Calculations on TaSiC2 (P63mc) with PET-OMAD-S (machine-learned potential) yield a single-crystal elastic constant C44 of 54.76 GPa, an isotropic Poisson ratio (VRH) of 0.312, a polycrystalline longitudinal sound velocity of 6.346 km/s, a v_t (polycrystal) of 3.318 km/s and a θ_D from the mean sound velocity of 479.8 K.
Calculations on NbMoSe3Te (P3m1) (-1.6% (0001) biaxial strain) with DFT (LDA) yield a calculated band gap of 0.00 eV.
Calculations on C14 ZrMn2 (P63/mmc) with SevenNet-l3i5 (machine-learned potential) yield a heat of formation of -0.22 eV per atom. Experiment gives ZrMn2 (P63/mmc) a formation enthalpy of -74.1 kJ/mol (powder, high-temperature direct synthesis calorimetry).
With PET-OMat-S (machine-learned potential), we obtain for rhodium monogermanide (RhGe) (F-43m) a cell volume per atom of 21.0 Å³ per atom. When RhGe (Pnma) is measured, the volume is 15.01 Å³/atom (diffraction).
Calculations on ScTlS2 (P63/mmc) (+5.4% shear strain between [0001] and [1-100]) with DFT-PBEsol yield a CBM effective mass of 0.88 m_0.
With DFT-PBE, we obtain for Mg2Ti3FeC (Fd-3m) a cell volume per atom of 14.8 Å³ per atom.
With PET-OMat-S (machine-learned potential), we obtain for ZnMnTe2 (P-3m1) (remark: not the ground state) a single-crystal elastic constant C11 of 69.47 GPa, a single-crystal elastic constant C12 of 41.83 GPa, a single-crystal elastic constant C13 of 38.38 GPa, a single-crystal elastic constant C33 of 64.36 GPa and a single-crystal elastic constant C44 of 2.84 GPa.
With HSE06@PBE, we obtain for GeZr2O6 (C2) (uniaxial [001] strain of +0.5%) a calculated smallest direct gap of 6.251 eV.
Calculations on AsVSe4 (P-6m2) with PBE+D3(BJ) yield a calculated density of 5.859 g cm⁻³, an average nearest-neighbor distance of 2.575 Å, a length of lattice vector a of 3.354 Å, a c-axis lattice parameter of 12.86 Å and a mean As-site bond distance (CN = 6) of 2.650 Å.
With rev-vdW-DF2, we obtain for CrTaAs2Cl2 (P-6m2) a heat of formation of -0.43 eV per atom.
Calculations on Ge2SbS2I3 (Cmcm) with rev-vdW-DF2 yield a length of lattice vector a of 4.144 Å, a length of lattice vector b of 13.80 Å, a c-axis lattice parameter of 15.76 Å, a calculated density of 5.247 g cm⁻³ and an average nearest-neighbor distance of 2.753 Å.
Calculations on LaYScAlO6 (R3) with DFT-PBE (remark: doubtful) yield a CBM effective mass of 1.93 m_0.
With HSE06@PBE, we obtain for a two-dimensional (2D) nanosheet of ordered W0.5Mo0.5Se2 a CBM depth below vacuum of 3.26 eV.
With DFT-PBE, we obtain for ZrTi2Si2Ge (Cmmm) (at 5 GPa) a calculated band gap of 0.00 eV.
Calculations on Ti3CuAl2 (P2/m) with DFT-PBE yield a shortest bond length from Ti to its first coordination sphere of 2.727 Å and a distance from Ti to its farthest first-shell neighbor of 2.861 Å.
Calculations on LiAgCl2 (R3m) with optB88-vdW yield a heat of formation of -1.33 eV per atom.